First-principles data

- Be₂As₂O₇ (No. 148): r2SCAN+rVV10 enthalpy of formation -1.82 eV per atom
- V₂TcSi (No. 40): a learned potential, on a structure that the potential relaxed and DFT didn't volume after relaxation with a machine-learning interatomic potential instead of DFT 12.94 Å³/atom, MLFF formation energy E_form of the MLFF-optimised structure without DFT re-optimisation -0.582 eV per atom, ΔE_MLIP vs. competing phases (MLIP-relaxed, not DFT-relaxed) -27 meV per atom
- beta-SbO₂: PBEsol, Reuss's bound at 300 K Reuss-averaged bulk modulus at 300 K (PBEsol) 75 GPa; vs lab value: bulk modulus 105 GPa (powder, 296 K, synchrotron XRD in a diamond anvil cell)
- MnFe2TcO6 (R3): r2SCAN+U volume per atom 10.9 Å³/atom
- RbBaNiO₃ (No. 11): r2SCAN+U D_calc 4.86 g/cc, decomposition energy (negative if stable) 34 meV per atom
- PdGa2S4 (P21/c): HSE calculated smallest direct band-gap energy Eg,dir 2.71 eV
- Co2ZrIn (Fm-3m): GGA-PBEsol volume per atom 14.8 Å³/atom
- YScCo2Ge4 (Pmma): r²SCAN enthalpy of formation -0.52 eV per atom
- Se₂Br (No. 8): HSE calculated smallest direct band-gap energy Eg,dir 1.87 eV
- ReOCl₃ (No. 12): r²SCAN D_calc 4.44 g/cc, decomposition energy (negative if stable) -15 meV per atom, cohesive energy 3.96 eV per atom, electronic DOS g(EF) 0.10 per eV per atom
- LiAlSiS₄ (No. 82): r²SCAN enthalpy of formation -1.16 eV per atom
- Mn₆CoAl₃ (No. 166): r²SCAN D_calc 5.68 g/cc, cohesive energy 3.68 eV per atom, electronic DOS g(EF) 0.57 per eV per atom
- Sc₂Al (No. 65): a learned potential, on a structure that the potential relaxed and DFT didn't volume after relaxation with a machine-learning interatomic potential instead of DFT 21.06 Å³/atom, MLFF formation energy E_form of the MLFF-optimised structure without DFT re-optimisation -0.272 eV per atom, ΔE_MLIP vs. competing phases (MLIP-relaxed, not DFT-relaxed) 96 meV per atom
- CsK5Te3 (P3m1): r2SCAN+rVV10 volume per atom 47.1 Å³/atom
- RbNiCl₃ (No. 221): r2SCAN+U+rVV10 calculated smallest direct band-gap energy Eg,dir 2.51 eV
- K₃Li₂CuSe₃ (No. 115): r²SCAN magnetization M 0.00 μB per atom
- K4WO4Te (P3m1): r2SCAN+rVV10 magnetization M 0.00 μB per atom
- Sr₂ClF₃ (No. 164): r²SCAN magnetization M 0.00 μB per atom
- B2 YRh (No. 221): r²SCAN D_calc 7.99 g/cc, decomposition energy (negative if stable) -81 meV per atom, cohesive energy 5.65 eV per atom, electronic DOS g(EF) 0.44 per eV per atom
- La2PtSi2 (C2/m): GGA-PBEsol D_calc 7.73 g/cc, electronic DOS g(EF) 0.57 per eV per atom
- CaCoSi2O6 (C2/c): r2SCAN+U+rVV10 largest atomic magnetic moment 2.63 μ_B, net magnetization 0.00 T, energy advantage of parallel spin alignment over the best alternative arrangement -2 meV per magnetic atom; vs lab value: ordered moment 3.3 μB (for Co, neutron powder diffraction)
- CsTl₂I₂Cl (No. 139): r2SCAN+rVV10 volume per atom 41.7 Å³/atom
- Li3Ni3NbO8 (C2/m): r²SCAN volume per atom 9.5 Å³/atom
- SiO₂ (No. 40): r²SCAN magnetization M 0.00 μB per atom
- ZrCo2Be (R-3m): GGA-PBE largest atomic magnetic moment 0.44 μ_B, net magnetization 0.00 T, modulus of the electron spin polarization P(EF) 0.0 %, energy advantage of parallel spin alignment over the best alternative arrangement 0.0 meV per magnetic atom
- EuSiO₃ (No. 36): r2SCAN+U, with Eu²⁺ and U = 5 eV lowest-lying empty 4f level position calculated with r2SCAN + Hubbard U 12.9 eV, position of the highest occupied 4f level (r2SCAN+U) 2.2 eV
- parkerite (Ni₃Bi₂S₂): r²SCAN D_calc 8.48 g/cc, decomposition energy (negative if stable) -10 meV per atom, cohesive energy 3.81 eV per atom, electronic DOS g(EF) 0.29 per eV per atom; vs lab value: Ni3Bi2S2 (parkerite, Pmc21): density 8.4 g/cm³
- PbCuMn₂O₆ (No. 65): r2SCAN+U D_calc 7.23 g/cc, electronic DOS g(EF) 0.303 per eV per atom
- LaSeCl (Pnma): GGA-PBE volume per atom 25.6 Å³/atom
- PrBi₂O₄Br (No. 123): r2SCAN+rVV10 volume per atom 18.0 Å³/atom; vs lab value: volume 17.89 Å³/atom (diffraction)
- OsInGa₂ (No. 136): GGA-PBE D_calc 9.36 g/cc, decomposition energy (negative if stable) 69 meV per atom, cohesive energy 4.09 eV per atom, electronic DOS g(EF) 0.02 per eV per atom
- (H₃O)₂NaAl₃F₁₂ (No. 166): an optimally tuned hybrid (PBE-based) calculated band gap indirectness (E_dir − Eg) from the optimally tuned hybrid 0.04 eV, optimally tuned short-range exact-exchange fraction 48.2 %, spatial spread of the Wannier orbital on which the hybrid functional is tuned 0.56 Å²